Task: estimate the HSE06 hybrid DFT result for WTiMo2C4 in Pmm2.
Answer: density of states within about 0.2 eV of the Fermi energy 0.375 states/eV per atom

Q: What does r2SCAN meta-GGA give for Mg2FeH6 in Fm-3m?
A: The volume is 7.1 A^3/atom.
In the lab, it shows a volume of 7.38 Å³/atom (diffraction).

Task: estimate the HSE06 hybrid DFT result for Ag<sub>4</sub>KCsRb<sub>2</sub>Se<sub>4</sub> in C2/m, monoclinic (at the lattice parameters of Rb<sub>2</sub>CsKAg<sub>4</sub>Te<sub>4</sub>) (remark: without LO-TO splitting).
Answer: highest phonon wavenumber at q = 0 (without LO–TO splitting) 127 cm^-1

Task: estimate the mBEEF result for half-Heusler RhHfAs.
Answer: volume 17.9 A^3/atom

Q: What does r2SCAN+D3(BJ) give for InSbTe<sub>3</sub> in R3m, rhombohedral?
A: The lowest optical phonon frequency at Γ (imaginary shown as negative) is 36.94 cm^-1.

Q: What does DFT (PBEsol) give for RhYLiP in F-43m, cubic?
A: The m<sub>e</sub>* is 0.37 m0.

Q: What does DFT (PBEsol) give for NaH<sub>3</sub>N<sub>3</sub>C<sub>3</sub>O<sub>3</sub>Cl in R3m, rhombohedral?
A: The E<sub>form</sub> is -0.90 eV atom⁻¹.

Q: What does PET-MAD-S 1.6 (machine-learned potential) give for InY<sub>2</sub>La in P4/mmm, tetragonal?
A: The lowest optical phonon frequency at Γ (imaginary shown as negative) is 74.76 cm^-1.

Task: estimate the r2SCAN meta-GGA result for EuGe2-type BaSi<sub>2</sub>.
Answer: density of states within about 0.2 eV of the Fermi energy 0.284 states/eV per atom and Fermi velocity averaged over the Fermi surface 5.647 10⁵ m/s

Task: estimate the r2SCAN meta-GGA result for GaAl<sub>3</sub>Cu<sub>4</sub>Ge<sub>4</sub> in I4mm, tetragonal.
Answer: calculated electronic band gap 0.00 eV

Task: estimate the r2SCAN meta-GGA result for GaInAg<sub>2</sub>GeO<sub>6</sub> in C2, monoclinic.
Answer: volume 13.6 A^3/atom

Q: What does r2SCAN meta-GGA give for InAgMg<sub>2</sub>Te<sub>4</sub> in I-42m, tetragonal?
A: The E<sub>form</sub> is -0.71 eV atom⁻¹.

Q: What does r2SCAN+D3(BJ) give for Zn<sub>2</sub>Hg<sub>3</sub>Te<sub>5</sub> in I-4m2, tetragonal?
A: The E<sub>form</sub> is -0.30 eV atom⁻¹.

Q: What does PET-OMat-S (machine-learned potential) give for TeO<sub>2</sub> in C2, monoclinic (P = 4.5 GPa)?
A: The volume is 14.3 A^3/atom.
As measured, TeO2 (P41212) at ambient pressure has a volume of 14.66 Å³/atom (diffraction).

Q: What does vdW-DF3-opt2 give for TiNbWAl in P4mm (at 2.5 GPa)?
A: The calculated electronic band gap is 0.00 eV.

Task: estimate the r2SCAN meta-GGA result for AlCuNiTi in F-43m, cubic.
Answer: volume 12.9 A^3/atom

Q: What does r2SCAN meta-GGA give for Ti<sub>2</sub>NP in R3m, rhombohedral (at the lattice parameters of Ti<sub>2</sub>NAs)?
A: The density of states within about 0.2 eV of the Fermi energy is 0.149 states/eV per atom, the direction-averaged Drude plasma frequency is 1.854 eV, the ħω_p,ab is 1.894 eV, the c-axis Drude plasma frequency is 1.772 eV, the bulk resistivity × MFP, directional mean is 56.05 10⁻¹⁶ Ω m² and the ab-plane ρ × λ is 54.24 10⁻¹⁶ Ω m².

Task: estimate the r2SCAN meta-GGA result for Ni<sub>2</sub>HfSi<sub>2</sub> in I4/mmm, tetragonal (-1% uniaxial strain parallel to [001]).
Answer: (ρλ)_c 7.160 10⁻¹⁶ Ω m², strain energy E<sub>s</sub> 0.639 meV/atom and uniaxial stress (+ tensile, − compressive) -1.705 GPa

Task: estimate the DFT-LDA result for TlCu4S3 in P4/mmm.
Answer: density of states within about 0.2 eV of the Fermi energy 0.436 states/eV per atom

Q: What does HSE06 hybrid DFT give for LaGaSe2 in P21 (+1% biaxial strain in the (001) plane) (remark: without LO-TO splitting)?
A: The highest phonon wavenumber at q = 0 (without LO–TO splitting) is 227 cm^-1.

Q: What does DFT-LDA give for Sn<sub>3</sub>Pb<sub>3</sub>S<sub>4</sub>Se<sub>2</sub> in P3m1, trigonal (+2% uniaxial strain parallel to [0001])?
A: The strain energy E<sub>s</sub> is 1.519 meV/atom and the uniaxial stress (+ tensile, − compressive) is 0.932 GPa.

Task: estimate the optPBE-vdW result for HgAg<sub>2</sub>GeS<sub>3</sub>Te in Cm, monoclinic (+1.5% equibiaxial strain in (001)).
Answer: volume 26.3 A^3/atom

Q: What does r2SCAN+SOC give for InTiY<sub>2</sub>N in P4/mmm, tetragonal (at the lattice parameters of Y<sub>2</sub>HfInN)?
A: The calculated electronic band gap is 0.00 eV.

Task: estimate the r2SCAN+D4 result for trigonal AgC<sub>2</sub>N<sub>3</sub> in P3<sub>1</sub>21, trigonal.
Answer: calculated electronic band gap 3.69 eV

Q: What does DFT (PBEsol) give for Cu2GeS3 in Imm2 (+1.2% uniaxial strain along [001])?
A: The density of states within about 0.2 eV of the Fermi energy is 0.092 states/eV per atom, the strain energy E<sub>s</sub> is 0.451 meV/atom and the uniaxial stress (+ tensile, − compressive) is 0.685 GPa.

Q: What does DFT-LDA give for Ti2ZnGa in P4/mmm?
A: The density of states within about 0.2 eV of the Fermi energy is 0.854 states/eV per atom and the Fermi velocity averaged over the Fermi surface is 3.116 10⁵ m/s.

Q: What does PET-OMat-S+D3(BJ) (machine-learned potential) give for Al<sub>2</sub>In<sub>2</sub>N<sub>3</sub>P in Cm, monoclinic (+1% uniaxial strain parallel to [001])?
A: The volume is 15.2 A^3/atom.

Task: estimate the DFT-LDA result for ZnCd<sub>3</sub>O<sub>4</sub> in P-43m, cubic (remark: without LO-TO splitting).
Answer: highest phonon wavenumber at q = 0 (without LO–TO splitting) 517 cm^-1

Q: What does DFT (PBEsol) give for Li<sub>2</sub>KCsTe<sub>2</sub> in P4mm, tetragonal?
A: The m<sub>e</sub>* is 0.25 m0.

Task: estimate the r2SCAN meta-GGA result for SnPbTeSe in P2<sub>1</sub>/m, monoclinic (+2.4% [100]/[010] shear strain).
Answer: average nearest-neighbor distance 3.046 Å, shortest Pb–X distance (X in the first shell) 3.119 Å and longest Pb–neighbour distance in the first coordination sphere 3.255 Å

Q: What does rev-vdW-DF2 give for TiY<sub>3</sub>N<sub>4</sub> in Cmmm, orthorhombic?
A: The density of states within about 0.2 eV of the Fermi energy is 0.203 states/eV per atom.

Q: What does r2SCAN meta-GGA give for BiLi<sub>6</sub>Sb in P4/mmm, tetragonal (SL with (m, n) = (1, 1))?
A: The volume is 17.9 A^3/atom.